First-principles data

LDA run on AlBaLiSb2 in I-4m2, #119 finished: energy of formation = -0.72 eV/atom
MS1 run on RhNb3 in Pm-3n, #223, +1% isotropic strain within the (111) plane finished: volume = 17.0 Å³/atom; vs measured: unstrained RhNb3 (Pm-3n): volume 16.73 Å³/atom (diffraction)